Within DFT-r2SCAN, MnFe5PtCo in Amm2 is found to have a net spin moment of 2.4 Bohr magnetons per atom.
InCsI3 in R-3 was studied in DFT (LDA) (remark: doubtful: it includes the strain energy of another functional's geometry), where its formation energy from the elements equals -1.2 eV atom⁻¹.
Within DFT-r2SCAN, InMg in C2/m (remark: doubtful) is found to have a Fermi-surface average of vF of 11.59 10⁵ m/s.
In3CuCo4 in P4/mmm was studied in r²SCAN+rVV10, where its calculated band gap equals 0.0 eV.
AlIn3As4 in P2/m (using the In3AlSb4 cell parameters) was studied in DFT-r2SCAN, where its calculated band gap equals 0.0 eV.
Mo2ZrO8 in P-3m1 was studied in DFT (LDA), where its average electron effective mass equals 0.82 m_0.
Cd3MgS3Se in Fmmm was studied in DFT-PBEsol, where its formation energy from the elements equals -0.7 eV atom⁻¹.
Within TPSS, Pd2La in Fd-3m is found to have an atomic volume of 20 Å³ per atom.
Within PET-MAD-S 1.6+D3(BJ) (machine-learned potential), PN2F5 in P1 is found to have a lowest zone-center optical phonon frequency (negative if imaginary) of 17.20 cm^-1.
Within TASK, PbGe2Si5 in Pmm2 (at 2 GPa) is found to have an absorption edge at α = 10 μm⁻¹ of 2.293 eV, a reflectance at 589 nm of 37.79 %, a refractive index at a wavelength of 589 nm of 4.168, a refractive index at a wavelength of 193 nm of 1.311 and an extinction coefficient k at 193 nm of 2.875.
Within r²SCAN+D4, C11H13ClN2O in P-1 (+1.5% uniaxial strain along [100], other dimensions held) (remark: doubtful) is found to have a mh* (harmonic average over directions) of 5.811 m_0.
Within HSE06+D3, C8H2Cl4O4 in C2/m (at 1.5 GPa) (remark: doubtful: two programs disagree under rVV10) is found to have a mh* (harmonic average over directions) of 4.009 m_0.
Within MEAM (force field), MnFe4Co3 in Pmm2 is found to have an incompressibility of 203 GPa.
Sc6SeTe8 in P3m1 (biaxially strained by +2% in the (0001) plane) was studied in rev-vdW-DF2, where its E(ε) − E(0) equals 5.842 meV atom⁻¹ and its average in-plane stress (tensile positive) equals 1.621 GPa.
Within WC, CaLaCuSSe2 in Cmcm is found to have an atomic volume of 23 Å³ per atom.
Within DFT-r2SCAN, NiNb7 in Im-3m (using the V7Ni cell parameters) is found to have a mean nearest-neighbor separation of 2.550 Å and a mean bond length between the Nb site and its 8 nearest neighbours of 2.550 Å.
Within MS-B86bl, Mo2As3 in C2/m is found to have a density of states within about 0.2 eV of the Fermi energy of 0.391 states/eV per atom.
Within PET-OMAD-S (machine-learned potential), WSrBa2O6 in C2/m (biaxially strained by +1.5% in the (010) plane) is found to have an atomic volume of 16 Å³ per atom.
Within DFT (LDA), RuSb4 in C2221 is found to have a formation energy from the elements of -0.1 eV atom⁻¹.
InSbS3 in Cmc21 was studied in r²SCAN+D3(BJ), where its average electron effective mass equals 0.36 m_0.
Within DFT-r2SCAN, B2AsN in P-4m2 is found to have an atomic volume of 9 Å³ per atom.
MoTaAsSb in Imm2 was studied in optPBE-vdW, where its formation energy from the elements equals 0.0 eV atom⁻¹.
Within r²SCAN+rVV10, AsS in Fm-3m (remark: doubtful: it includes the strain energy of another functional's geometry) is found to have a formation energy from the elements of 0.2 eV atom⁻¹. Experimentally, AsS (β, realgar) has a formation enthalpy of -31 kJ/mol (298.15 K).
Within DFT-PBEsol, beta-Li3PO4 in Pmn21 (-1% uniaxial strain along [100]) is found to have an atomic volume of 10 Å³ per atom. As measured, unstrained Li3PO4 (Pmn21) has a volume of 9.72 Å³/atom (diffraction).